First-principles data

HSE06 predicts that MoNCl3 (space group P42nm, No. 102) has a calculated minimum direct band gap of 2.89 eV. r2SCAN gives ScTi4S5 (space group P-6m2, No. 187) a D_calc of 4.26 g cm⁻³, a formation energy ΔE_cp relative to the most competing phases of 51 meV per atom, an E_coh per atom of 5.45 eV atom⁻¹ and a total density of states (TDOS) at E_F of 0.25 per eV per atom. In experiments on MnO (Fm-3m), the ordered moment is 4.58 μB (for Mn). r²SCAN+U gives NiAs-type MnO (space group P63/mmc, No. 194) a largest site-resolved magnetic moment of 4.20 Bohr magnetons, a net magnetization of 0.00 T and a FM stabilisation energy against the most favourable competing order of -135 meV per magnetic atom. r2SCAN predicts that Ti4RhCd (space group P4/mmm, No. 123) has a V/N of 16.8 Å^3/atom. r²SCANh gives MgZn2AsP (space group P3m1, No. 156) a net magnetic moment μ of 0.00 μB/atom. PBE predicts that Ta2VB2 (space group P4/mbm) has a V/N of 11.8 Å^3/atom. r²SCAN+U gives Mn3Pd2F10 (space group Pnnm) a D_calc of 4.66 g cm⁻³ and a formation energy ΔE_cp relative to the most competing phases of 17 meV per atom. r2SCAN gives Ti3CrC4 (space group Pm-3m, No. 221) a V/N of 9.8 Å^3/atom. r2SCAN predicts that YbOsIrB2 (space group C2/c, No. 15) has a compression modulus of 197 GPa. PBEsol gives NaBa2RhO6 (space group Fm-3m, No. 225) a D_calc of 6.01 g cm⁻³ and a total density of states (TDOS) at E_F of 0.61 per eV per atom. r²SCAN+U gives LiMn5O6 (space group P31m, No. 157) (remark: the magnetic order is undecided) a largest site-resolved magnetic moment of 3.89 Bohr magnetons, a net magnetization of 0.37 T, an abs(P(E_F)) of 9 % and a FM stabilisation energy against the most favourable competing order of -38 meV per magnetic atom. r2SCAN predicts that K3CuF5 (space group C2/c) has a V/N of 16.2 Å^3/atom. r²SCAN+U predicts that K5V10O4F17 (space group P1, No. 1) has a net magnetic moment μ of 0.00 μB/atom. Experiment gives As2Se3 (P21/c) a band gap of 1.8 eV. HSE06 gives monoclinic As2Se3 (space group P21/c) a calculated energy gap of 2.00 eV. r2SCAN gives Mn3SbTe2 (space group P63/mmc, No. 194) a V/N of 23.8 Å^3/atom. In experiments on Al2Te3 (phase not stated), the band gap is 2.4 eV. HSE06 predicts that Al2Te3 (space group Cc, No. 9) has a calculated energy gap of 2.14 eV. r2SCAN predicts that Li3Ca4Al2H9 (space group I4mm, No. 107) has an E_f of -0.41 eV atom⁻¹. r²SCAN+U predicts that La2Ga2VO7Br (space group P4bm, No. 100) has a largest site-resolved magnetic moment of 1.44 Bohr magnetons, a net magnetization of 0.00 T and a FM stabilisation energy against the most favourable competing order of -4 meV per magnetic atom. r2SCAN predicts that TiP2S6 (space group R3, No. 146) has a net magnetic moment μ of 0.00 μB/atom. r²SCAN+U predicts that Rb2CrVF6 (space group P4/mmm) has a net magnetic moment μ of 0.00 μB/atom. r²SCAN+U predicts that LiV(PO4)F2 (space group P-1, No. 2) has an E_f of -2.70 eV atom⁻¹. r²SCAN+rVV10 predicts that CsSbTe3 (space group P21/c, No. 14) has a D_calc of 5.31 g cm⁻³, a formation energy ΔE_cp relative to the most competing phases of 25 meV per atom and an E_coh per atom of 2.73 eV atom⁻¹. r²SCAN+U predicts that CrVF4 (space group C2/m, No. 12) has a V/N of 12.7 Å^3/atom. When SrHfO3 (Pnma) is measured, the density is 7.6 g/cm³ (orthorhombic perovskite). When SrHfO3 (Pnma) is measured, the band gap is 6.1 eV (film, spectroscopic ellipsometry). HSE06 gives orthorhombic SrHfO3 (space group Pnma, No. 62) a calculated minimum direct band gap of 5.86 eV, a D_calc of 7.64 g cm⁻³ and a formation energy ΔE_cp relative to the most competing phases of -46 meV per atom.